* L12 ScGa3 (Pm-3m): GGA-PBE volume 17.5 Å³/atom; vs experiment: volume 17.17 Å³/atom (diffraction)
* MnRuCo2Pt2Ni2 (P4/mmm), -3.6% equibiaxial strain in (001): GGA-PBE volume 12.5 Å³/atom
* hafnium(IV) telluride (HfTe2) (P6_3mc): PBE+D3(BJ) volume 29.2 Å³/atom
* Hg2Zn2S3Se (P3m1), +1.2% biaxial strain in the (11-20) plane: PET-OMat-S (machine-learned potential) volume 24.6 Å³/atom
* Ta6AgAl (Pm-3): PET-OMat-S (machine-learned potential) volume 17.8 Å³/atom
* CuIn (Pm-3m): r2SCAN meta-GGA volume 17.0 Å³/atom
* Ac2ZnSn (Fm-3m), -0.5% equibiaxial strain in (001): MACE-MPA-0 (machine-learned potential) volume 32.5 Å³/atom
* LaIr3 (R-3m), at p = 16 GPa: GGA-PBEsol volume 17.0 Å³/atom
* InSbTe3 (Amm2): DFT-LDA volume 31.6 Å³/atom
* Co3Ag3Al2 (Fmmm): GGA-PBEsol volume 13.4 Å³/atom
* Ru2PtNiGe4 (Pm), -1% uniaxial deformation along [100]: GGA-PBEsol volume 14.6 Å³/atom
* TiTaC2 (R3m), -2% equibiaxial strain in (0001): PET-MAD-S 1.6 (machine-learned potential) volume 13.2 Å³/atom
* Cu3Te2 (P4mm): PET-OMat-S (machine-learned potential) volume 19.8 Å³/atom
* Mn2PtNi5 (Pmmm): PET-OMat-S (machine-learned potential) volume 11.9 Å³/atom
* Bi3Sb5 (R3m), +0.75% equibiaxial strain in (0001): GGA-PBEsol volume 32.0 Å³/atom
* Na2NiO2 (Immm): MACE-MPA-0 (machine-learned potential) volume 13.4 Å³/atom; vs experiment: Na2NiO2 (Cmc21): volume 11.84 Å³/atom (diffraction)